{"compound": "MgCdSe2", "space_group": "P4mm", "method": "rev-vdW-DF2", "volume [Å³ per atom]": 29}
{"compound": "Li2AgPb", "space_group": "F-43m", "lab value": "volume = 18.61 Å³/atom (diffraction)", "method": "DFT (PBEsol)", "volume [Å³ per atom]": 18}
{"compound": "ordered Ga0.75Al0.25N", "space_group": "R-3m", "system": "-0.75% biaxial strain in the (0001) plane", "method": "PET-OMat-S (machine-learned potential)", "volume [Å³ per atom]": 9}
{"compound": "SnPb2SeTe2", "space_group": "P-3m1", "method": "DFT (LDA)", "volume [Å³ per atom]": 30}
{"compound": "MgZn2O3", "space_group": "Cmc2_1", "system": "-3% uniaxial strain along [010]", "method": "SevenNet-0 (machine-learned potential)", "volume [Å³ per atom]": 12}
{"compound": "MgHgZn2S4", "space_group": "P3m1", "method": "PET-OMat-S (machine-learned potential)", "volume [Å³ per atom]": 23}
{"compound": "silicon-III", "lab value": "volume = 18.26 Å³/atom (diffraction)", "method": "Tersoff (force field)", "volume [Å³ per atom]": 18}
{"compound": "YNi3Al4O12", "space_group": "Im-3", "method": "PBE+U", "volume [Å³ per atom]": 9}
{"compound": "AgAu2Bi", "space_group": "F-43m", "method": "SevenNet-0 (machine-learned potential)", "volume [Å³ per atom]": 21}
{"compound": "CdCoCl4", "space_group": "C2/m", "system": "-1.2% biaxial strain in the (100) plane", "method": "rev-vdW-DF2", "volume [Å³ per atom]": 22}
{"compound": "AuAl", "space_group": "Fd-3m", "method": "DFT (PBEsol)", "volume [Å³ per atom]": 17}
{"compound": "BaB2ZrO6", "space_group": "R-3", "system": "-1% biaxial strain in the (0001) plane", "lab value": "unstrained BaB2ZrO6 (R3c): volume = 13.07 Å³/atom (diffraction)", "method": "DFT (PBEsol)", "volume [Å³ per atom]": 13}